{"formula": "AgAlSeTe", "sg": "I2_12_12_1", "xc": "PET-OMat-S (machine-learned potential)", "remark": "without LO-TO splitting", "highest optical phonon frequency at Γ [cm-1]": 332}
{"formula": "Hf2InN", "sg": "P6_3/mmc", "case": "under biaxial strain of +3% in the (11-20) plane, other dimensions fixed", "xc": "r²SCAN", "remark": "without LO-TO splitting", "highest optical phonon frequency at Γ [cm-1]": 503}
{"formula": "IrPS", "sg": "P213", "xc": "r²SCAN", "remark": "without LO-TO splitting", "highest optical phonon frequency at Γ [cm-1]": 473}
{"formula": "LiNb3O8", "sg": "Cm", "case": "8 GPa", "xc": "r²SCAN", "remark": "without LO-TO splitting", "highest optical phonon frequency at Γ [cm-1]": 1004}
{"formula": "ScZrV2As2", "sg": "I4mm", "xc": "GGA-PBEsol", "remark": "without LO-TO splitting", "highest optical phonon frequency at Γ [cm-1]": 310}
{"formula": "BeZnGe2Bi4", "sg": "I-4", "xc": "r²SCAN", "remark": "without LO-TO splitting", "highest optical phonon frequency at Γ [cm-1]": 425}
{"formula": "MgZn3O4", "sg": "Pmm2", "xc": "GGA-PBEsol", "remark": "without LO-TO splitting", "highest optical phonon frequency at Γ [cm-1]": 548}
{"formula": "MgSnO3", "sg": "P2_1/m", "xc": "HSE06+D3", "remark": "without LO-TO splitting", "highest optical phonon frequency at Γ [cm-1]": 776}
{"formula": "Ba2Sb", "sg": "I4/mmm", "xc": "PET-MAD-S 1.6 (machine-learned potential)", "remark": "without LO-TO splitting", "highest optical phonon frequency at Γ [cm-1]": 110}
{"formula": "Cd4MgHgSe5Te", "sg": "Cm", "xc": "r²SCAN", "remark": "without LO-TO splitting", "highest optical phonon frequency at Γ [cm-1]": 282}
{"formula": "PdSnBi2", "sg": "Cmmm", "case": "cell parameters taken from PdSnSb2", "xc": "r²SCAN", "remark": "without LO-TO splitting", "highest optical phonon frequency at Γ [cm-1]": 186}
{"formula": "In2Al3As3Bi2", "sg": "R3m", "xc": "r²SCAN", "remark": "without LO-TO splitting", "highest optical phonon frequency at Γ [cm-1]": 337}
{"formula": "SnS2", "sg": "Pbca", "case": "cell parameters taken from ZrS2", "xc": "PET-MAD-S 1.6 (machine-learned potential)", "remark": "without LO-TO splitting", "highest optical phonon frequency at Γ [cm-1]": 371, "observed": "unstrained SnS2 (P-3m1): highest zone-centre phonon = 339 cm⁻¹ (single crystal, room-temperature far-infrared reflectivity)"}
{"formula": "HgGa4P4Te", "sg": "R3m", "case": "under biaxial strain of -3.6% in the (0001) plane, other dimensions fixed", "xc": "GGA-PBEsol", "remark": "without LO-TO splitting", "highest optical phonon frequency at Γ [cm-1]": 389}
{"formula": "HOF", "sg": "P212121", "case": "at 4 GPa", "xc": "HSE06+D3", "remark": "without LO-TO splitting", "highest optical phonon frequency at Γ [cm-1]": 3424}
{"formula": "CdRhPdZn", "sg": "F-43m", "xc": "GGA-PBEsol", "remark": "without LO-TO splitting", "highest optical phonon frequency at Γ [cm-1]": 205}
{"formula": "SnGe3Se3Te", "sg": "Pm", "case": "biaxially strained by -1.6% in the (001) plane", "xc": "r2SCAN+rVV10", "remark": "without LO-TO splitting", "highest optical phonon frequency at Γ [cm-1]": 224}
{"formula": "Hf2SnS6", "sg": "P-3m1", "case": "1 GPa", "xc": "r2SCAN+D3(BJ)", "remark": "without LO-TO splitting", "highest optical phonon frequency at Γ [cm-1]": 368}
{"formula": "ordered MgS0.25Se0.75", "sg": "Pmmm", "xc": "SevenNet-0 (machine-learned potential)", "remark": "without LO-TO splitting", "highest optical phonon frequency at Γ [cm-1]": 270}
{"formula": "N3Cl", "sg": "Cmc2_1", "case": "8 GPa", "xc": "rVV10", "remark": "without LO-TO splitting", "highest optical phonon frequency at Γ [cm-1]": 2106}
{"formula": "MgCd3S4", "sg": "R3m", "case": "-4.5% biaxial strain in the (10-10) plane", "xc": "r²SCAN", "remark": "without LO-TO splitting", "highest optical phonon frequency at Γ [cm-1]": 385}
{"formula": "CaAg3Ge", "sg": "P4mm", "xc": "GGA-PBEsol", "remark": "without LO-TO splitting", "highest optical phonon frequency at Γ [cm-1]": 224}
{"formula": "InAs", "sg": "P4/nmm", "xc": "DFT-LDA", "remark": "without LO-TO splitting", "highest optical phonon frequency at Γ [cm-1]": 183, "observed": "InAs (F-43m): highest zone-centre phonon = 215 cm⁻¹ (polycrystal, far-infrared reflectivity)"}
{"formula": "Mg2In3GaO8", "sg": "R-3m", "xc": "MACE-MPA-0 (machine-learned potential)", "remark": "without LO-TO splitting", "highest optical phonon frequency at Γ [cm-1]": 594}
{"formula": "Mo3S4Se2", "sg": "P3m1", "xc": "r2SCAN+rVV10", "remark": "without LO-TO splitting", "highest optical phonon frequency at Γ [cm-1]": 402}
{"formula": "ScAlF6", "sg": "Fm-3m", "xc": "GGA-PBEsol", "remark": "without LO-TO splitting", "highest optical phonon frequency at Γ [cm-1]": 673}
{"formula": "β-WB", "case": "+0.5% [001] uniaxial strain", "xc": "PET-MAD-S 1.6 (machine-learned potential)", "remark": "without LO-TO splitting", "highest optical phonon frequency at Γ [cm-1]": 644}
{"formula": "GeF4", "sg": "I-43m", "case": "at 1 GPa", "xc": "rVV10", "remark": "without LO-TO splitting", "highest optical phonon frequency at Γ [cm-1]": 702}
{"formula": "CaLaPt", "sg": "Cmcm", "xc": "SevenNet-l3i5 (machine-learned potential)", "remark": "without LO-TO splitting", "highest optical phonon frequency at Γ [cm-1]": 160}
{"formula": "ordered Sc0.5In0.5N", "sg": "I4_1/amd", "xc": "PET-OMAD-S+D3(BJ) (machine-learned potential)", "remark": "without LO-TO splitting", "highest optical phonon frequency at Γ [cm-1]": 521}
{"formula": "LuBiO2I2", "sg": "P4mm", "xc": "SevenNet-l3i5+D3(BJ) (machine-learned potential)", "remark": "without LO-TO splitting", "highest optical phonon frequency at Γ [cm-1]": 479}
{"formula": "AsPTe3", "sg": "Cm", "xc": "r2SCAN+D3(BJ)", "remark": "without LO-TO splitting", "highest optical phonon frequency at Γ [cm-1]": 292}